First-principles data

Within PBEsol, tetragonal CrB (space group I41/amd) is found to have a G of 245 GPa and a modulus of elasticity of 586 GPa.
LiMg3Rh2 (space group P-3m1) was studied in r2SCAN, where its bulk modulus equals 86 GPa.
The (110) surface of Li2IrAl (space group F-43m) was studied in PBEsol, where its workfunction equals 3.89 eV.
The (111) surface of Mn3Sn (space group Pm-3m) was studied in r2SCAN, where its surface energy equals 1.06 J/m^2.
Within r2SCAN, Zr2Zn3Ga (space group R-3m) is found to have a formation energy from the elements of -0.46 eV/atom.
AgMg2GaSe4 (space group I-42m) was studied in r²SCAN+rVV10, where its crystal density equals 4.46 g/cm3, its decomposition energy (negative if stable) equals 17 meV atom⁻¹ and its cohesive energy (E_coh) equals 3.56 eV/atom.
Within r2SCAN, a neutral Sm vacancy in Na3SmCl6 (space group R3) (Sm-rich) is found to have a formation energy of 12.44 eV.
Within r²SCAN+rVV10, BaCuSe2 (space group P21/c) is found to have a volume per atom of 24.8 Å³/atom.
Within r²SCAN+rVV10, CsAsBr4 (space group C2/m) is found to have a bulk modulus of 10 GPa.
Within r2SCAN, ordered Hf0.5Ti0.5N (space group P4/mmm) is found to have a crystal density of 9.90 g/cm3, a decomposition energy (negative if stable) of 46 meV atom⁻¹, a cohesive energy (E_coh) of 7.07 eV/atom and a DOS at EF of 0.40 per eV per atom.
bismuth metasilicate (space group Cmc21) was studied in HSE06, where its electron complexity factor (HSE06) equals 1.3, its effective mass m* of electrons along the axis of smallest mass from the HSE06 hybrid functional equals 0.46 m₀, its me* (HSE06, heaviest direction) equals 2.59 m₀, its minimum same-k energy spacing from the lowest conduction band to the next near the conduction band minimum in HSE06 equals 0.40 eV, its assured n-type complexity factor calculated with the HSE06 hybrid functional equals 0.7 and its assured conduction-band density of states effective mass at the HSE06 level equals 0.64 m₀.
Experiment gives Si (Cmcm) a density of 2.163 g/cm³ (Si24). Experiment gives Si (Fd-3m) a cohesive energy of 4.63 eV per atom (0 K). Within r2SCAN, open-framework elemental silicon (Si24) is found to have a crystal density of 2.15 g/cm3, a decomposition energy (negative if stable) of 110 meV atom⁻¹ and a cohesive energy (E_coh) of 4.56 eV/atom.
Within HSE06, NaSi2N3 (space group Cmc21) is found to have a theoretical bandgap of 5.77 eV.
Within PBEsol, HfPtSi (space group Pnma) is found to have a formation energy from the elements of -1.17 eV/atom.
MnSnF4 (space group P-1) was studied in r²SCAN+U, where its magnetization M equals 0.00 μB per atom.
Within an optimally tuned hybrid (PBE-based), Bi6MoO12 (space group R-3) is found to have an optimally tuned αSR of 19.0 % and a Wannier spread Ω of the orbital used for tuning of 1.41 Å².
Within PBEsol, HfIrGa (space group P-62m) is found to have a crystal density of 14.90 g/cm3, a decomposition energy (negative if stable) of -67 meV atom⁻¹ and a DOS at EF of 0.38 per eV per atom.
Ba2Pd12Bi7 (space group P-3) was studied in r²SCAN+rVV10, where its formation energy from the elements equals -0.44 eV/atom.
alpha-silver antimony disulfide (space group C2/c) (face: (0 0 1), atoms: as cut) was studied in a search for surface states (r²SCAN+rVV10), where its theoretical total extent of surface states into the band gap equals 0.87 eV, its theoretical extension of filled surface states into the gap from the valence band edge equals 0.22 eV and its theoretical in-gap extent of unoccupied surface states below the bulk CBM equals 0.65 eV.
Within an estimate of Ce³⁺'s light (r²SCAN+U ΔSCF and a learned potential's force constants, scaled to measurement), GdOF (space group R-3m) is found to have an estimated Ce³⁺ 5d→4f emission energy of 3.08 eV.
Cd2ZnTe3 (space group Cc) was studied in r2SCAN, where its r2SCAN electronic dielectric constant equals 7.68.
Li9Nb14S28 (space group P-1) was studied in r2SCAN, where its volume per atom equals 17.4 Å³/atom.
The (0001) surface of RbNdS2 (space group R-3m) was studied in r2SCAN, where its surface energy equals 0.50 J/m^2.
Within HSE06 with spin-orbit coupling where it matters, at 300 K, TlCuZrSe3 (space group Cmcm) is found to have a m*_DOS,h (HSE06) of 1.05 m₀.
Cs2Rb4O (space group I4/mmm) was studied in r2SCAN, where its G equals 2 GPa and its modulus of elasticity equals 5 GPa.
Within the study of a defect in HSE06 (with r²SCAN's lattice and size correction), a native O interstitial (O(i)) in calcium-ferrite-type CaGa2O4 (space group Pnma) is found to have a HSE06 donor ionization energy of 4.20 eV, an acceptor transition level of the defect above the valence band maximum (HSE06) of 3.93 eV and a deepest defect level from the nearest band edge (HSE06) of 1.16 eV.
The (111) surface of Cu2CdSiTeSe3 (space group Cm) was studied in r2SCAN, where its surface energy equals 0.39 J/m^2.
Within r2SCAN, a neutral O-site vacancy (V(O)) in ordered Ba0.5Sr0.5O (space group R-3m) (O-rich growth conditions) is found to have a formation energy of 6.35 eV.
Within r2SCAN, ZnSnAsP (space group Cc) is found to have a crystal density of 5.04 g/cm3, a decomposition energy (negative if stable) of 2 meV atom⁻¹ and a cohesive energy (E_coh) of 3.01 eV/atom.
La3AgGeS7 (space group P63) was studied in HSE06, where its magnetization M equals 0.00 μB per atom.
In the lab, ZnGeAs2 (I-42d) shows a density of 5.26 g/cm³ (298 K, pycnometry). Within r2SCAN, chalcopyrite ZnGeAs2 (space group I-42d) is found to have a crystal density of 5.30 g/cm3, a decomposition energy (negative if stable) of -61 meV atom⁻¹ and a cohesive energy (E_coh) of 3.00 eV/atom.
Within r2SCAN, K5ScO4 (space group Pmmn) is found to have a volume per atom of 20.7 Å³/atom.